DFT results

Compound, Space group, System, Method, Mean atomic volume [A^3/atom], expt.
In4AlP3As2, I-4m2, -, DFT (PBEsol), 25.4, -
LaRhSi₂, Cmcm, -, DFT (PBEsol), 18.8, -
Ni2InSn3, P42/mcm, -, PET-OMat-S (machine-learned potential), 20.4, -
C₄N₅S₃, P-1, 1.5 GPa, r²SCAN+D3(BJ), 12.6, "C4N5S3 (P-1) at ambient pressure: volume = 14.26 Å³/atom (293 K, diffraction)"
Ba₅Ga₅Sn, P-6m2, +3.6% equibiaxial strain in (0001), r²SCAN+D3(BJ), 31.6, -
Sc₆AsP₂Sb₃, C2/m, -1% equibiaxial strain in (010), DFT (r2SCAN), 21.9, -
TiIrCuIn, F-43m, +0.8% equibiaxial strain in (111), DFT (r2SCAN), 15.7, -
SrPdCl6, R-3, -, hybrid DFT (HSE06), 26.5, -
IrPdGe, P4/nmm, -1% equibiaxial strain in (100), DFT (PBEsol), 15.3, -
chalcopyrite cadmium silicon arsenide, -, -, DFT (r2SCAN), 24.0, -
Hg2Zn5O7, I-4m2, -, hybrid DFT (HSE06), 13.3, -
CoI₃, C2/m, -0.8% [010] uniaxial strain, rev-vdW-DF2, 30.3, -